Computed values

Task: estimate the PET-OMAD-S (machine-learned potential) result for GeSi₇ in No. 146.
Answer: volume 18.3 Å³/atom

Task: estimate the PET-MAD-S 1.6 (machine-learned potential) result for Sc6P3TeSe2 in C2/m.
Answer: volume 20.4 Å³/atom

Task: estimate the rVV10 result for Mo₃S₄SeTe in No. 8 (P = 6 GPa).
Answer: volume 18.5 Å³/atom

Q: What does PET-OMAD-S (machine-learned potential) give for cassiterite (tin dioxide) (-1.5% axial strain in the [110] direction)?
A: The volume is 12.0 Å³/atom.
Measurements on unstrained SnO2 (P42/mnm) find a volume of 11.92 Å³/atom (diffraction).

Task: estimate the DFT (r2SCAN) result for CaWO4 in I41/a.
Answer: volume 13.0 Å³/atom
Measurements on it find a volume of 13.02 Å³/atom (298 K, diffraction).

Task: estimate the hybrid DFT (HSE06) result for SrNiSeO₆ in No. 149.
Answer: volume 12.1 Å³/atom

Task: estimate the SevenNet-0 (machine-learned potential) result for W₃SiGe₅ in No. 5.
Answer: volume 15.1 Å³/atom

Q: What does optB88-vdW give for the Cu-Zn compound CuZn₅ in No. 155?
A: The volume is 13.5 Å³/atom.

Task: estimate the PET-OMat-S (machine-learned potential) result for the copper silver oxide CuAg₃O₂ in No. 12.
Answer: volume 15.4 Å³/atom

Task: estimate the DFT (r2SCAN) result for the Ag-Al compound AgAl₃ in No. 11.
Answer: volume 16.3 Å³/atom

Q: What does DFT-PBEsol give for the indium aluminum molybdenum oxide InAlMo₂O₈ in No. 164?
A: The volume is 16.0 Å³/atom.

Task: estimate the rVV10 result for WPt3Cu2 in P4/mmm.
Answer: volume 14.9 Å³/atom

Task: estimate the SCAN result for Ca2MgTe3 in P-3m1.
Answer: volume 30.3 Å³/atom

Task: estimate the PET-OMAD-S (machine-learned potential) result for the indium aluminum arsenide In₂AlAs₃ in No. 156.
Answer: volume 26.4 Å³/atom

Task: estimate the DFT (r2SCAN) result for CoCu2Ni in C2/m.
Answer: volume 11.1 Å³/atom

Q: What does r2SCAN+rVV10 give for the indium gallium aluminum antimonide InGa₂AlSb₄ in No. 160?
A: The volume is 30.2 Å³/atom.